crystal & symmetry & case & method & result & lab value \\
\hline
β-trigermanium tetranitride & - & (0001) slab, 4.6 Å slab & SCAN & electron affinity (EA) 5.70 eV & - \\
digallium pentatelluride & I4/m & $\mathrm{Sn_{Ga}}$ center, 1/8 substitution & LAK & computed largest spacing between adjacent energy levels near the Fermi level 0.734 eV; computed E$_{LUMO}$ − E$_{HOMO}$ 0.000 eV & Ga2Te5 (I4/m): smallest direct gap = 1.36 eV (film, optical absorption corrected for scattering) \\
Ge$_4$S$_2$SeTe & - & nanosheet & r2SCAN+rVV10 & computed largest spacing between adjacent energy levels near the Fermi level 1.035 eV; computed E$_{LUMO}$ − E$_{HOMO}$ 1.035 eV & - \\
Zn$_5$Mg$_2$O$_7$ & R3m & $\mathrm{Vac_{O}}^{0}$ center (site 6 of 7), 42-atom supercell, referenced to the pure elements & r2SCAN+D4 & formation energy 4.79 eV & - \\
YLa$_2$Se$_3$ & Immm & - & PET-OMAD-S (machine-learned potential) & formation energy from the elements -1.86 eV per atom & - \\
Mo & Im-3m & (001) surface, 9.5 Å film & LDA & D(E) averaged from about 0.2 eV below to about 0.2 eV above E$_F$ 0.956 states/eV per atom & - \\
Al$_5$P$_3$N$_2$ & R3m & (11-20) slab, 3.6 Å slab & r2SCAN & electron affinity (EA) 3.45 eV & - \\
Ga2TeSe & R3m & sheet, 3 layers & HSE06 & computed energy band gap 1.26 eV & GaTe0.5Se0.5 (alloy, monoclinic, C2/m): band gap = 1.8 eV (nanostructure, photoluminescence) \\
Sn$_3$MgSe$_4$ & Pm-3m & - & PBE & crystallographic density D$_x$ 5.476 g/cm3; mean distance to the closest neighbouring atom 2.977 Å; a-axis length 5.955 Å; mean Sn–neighbor distance (6 nearest neighbors) 2.977 Å; mean Mg–neighbor distance (6 nearest neighbors) 2.977 Å & - \\
beta-mercury(II) sulfide & - & (110) slab, 8.4 Å slab & WC & valence band maximum below the vacuum level 5.38 eV & HgS (phase not stated): ionisation energy = 5.9 eV (photoelectric threshold) \\
Al2PAs & P3m1 & (11-20) surface, 3.9 Å film & HSE06@PBE & computed lowest direct band-gap energy E$_{dir}$ 3.006 eV & - \\
tantalum(IV) carbide & F-43m & (110) slab, 11.9 Å slab & PBE & E$_{vac}$ − E$_F$ 3.85 eV & TaC (Fm-3m): work function = 3.93 eV (298 K) \\